Simulation summary

[DFT-PBEsol] Br1 Cl3 Cs1 Fr3 [Amm2]: volume = 44.3 Å³/atom
[GFN1-xTB (tight binding)] Pt7 Zr1 [Fm-3m], uniaxially strained by -3% along [111]: volume = 18.1 Å³/atom
[r2SCAN0] Pb1 Pd1 Ti1 [F-43m]: volume = 20.0 Å³/atom
[DFT-PBEsol] CaCrCl6 [R-3]: volume = 23.1 Å³/atom
[rev-vdW-DF2] Ga2 O6 Si1 Zn1 [P-6m2], under 4 GPa pressure: volume = 10.3 Å³/atom
[r2SCAN+D3(BJ)] C6H5IN2 [P-1]: volume = 13.2 Å³/atom
[DFT-r2SCAN] Cd2 Pb2 S5 Sn1 [I4mm], (110) biaxial strain, ε = -0.5%: volume = 24.0 Å³/atom
[PET-OMAD-S (machine-learned potential)] Cu3 P1 Se4 [Pmn21]: volume = 19.9 Å³/atom; vs lab value: volume 20.39 Å³/atom (diffraction)
[DFT-PBEsol] Co1 Fe3 Nb2 [R-3m]: volume = 12.5 Å³/atom
[PET-OMat-S (machine-learned potential)] Ca2 In1 [Cmcm], under 3 GPa pressure: volume = 29.3 Å³/atom; vs lab value: Ca2 In1 (Pnma) at ambient pressure: volume 32.53 Å³/atom (diffraction)
[DFT-HSE06] Al5 As3 P1 Sb1 [C2], C2-ordered, unlike-pair fraction 50%: volume = 23.6 Å³/atom
[DFT-r2SCAN] In7 N1 P6 [R3m]: volume = 24.2 Å³/atom
[SCAN+rVV10] Ag1 Au4 Sc5 [P4/mmm]: volume = 18.9 Å³/atom
[DFT-r2SCAN] Mo1 Ni2 Ru3 [Amm2]: volume = 12.9 Å³/atom
[PET-MAD-S 1.6 (machine-learned potential)] In2Al2BP5 [Cm], -1.2% biaxial strain in the (010) plane: volume = 20.0 Å³/atom
[SOGGA11] L12 TiCo3 [Pm-3m], uniaxially strained by +0.8% along [111]: volume = 12.4 Å³/atom; vs lab value: unstrained TiCo3 (Pm-3m): volume 11.38 Å³/atom (diffraction)
[DFT (LDA)] Ir1 Mn3 [Pm-3m] (remark: doubtful): volume = 11.1 Å³/atom
[optB88-vdW] Al1 O6 Sb1 Zn2 [R3]: volume = 10.6 Å³/atom
[DFT-PBEsol] Pt2IrNiSi4 [Pm]: volume = 13.9 Å³/atom
[DFT-r2SCAN] Ni3AgSn2Sb [Cm]: volume = 17.3 Å³/atom
[DFT-PBEsol] Cr2 N4 Ti1 V1 [Pmm2], under 4.5 GPa pressure (remark: doubtful): volume = 8.5 Å³/atom
[PET-OMAD-S+D3(BJ) (machine-learned potential)] K1 Nb1 O3 [Amm2], under 2.5 GPa pressure: volume = 12.4 Å³/atom; vs lab value: K1 Nb1 O3 (Amm2) at ambient pressure: volume 12.94 Å³/atom (diffraction)
[HSE06+D3] Au1 Cl3 [P21/c], (001) biaxial strain, ε = +1%: volume = 28.7 Å³/atom; vs lab value: unstrained Au1 Cl3 (P21/c): volume 26.81 Å³/atom (diffraction)
[DFT-PBEsol] Al5 Ga1 P6 [P31m], uniaxially strained by +1% along [11-20]: volume = 20.5 Å³/atom